compound; space group; theory; calculated electronic band gap [eV]; expt.
ordered Sn0.125Ge0.875; I-42m; HSE06; 0.32; Sn0.125Ge0.875 (alloy, Fd-3m): band gap = 0.44 eV (film, 295 K, micro-photoluminescence peak of the direct band-edge emission)
Sr5Bi2Te2; R3; r²SCAN+rVV10; 1.71; -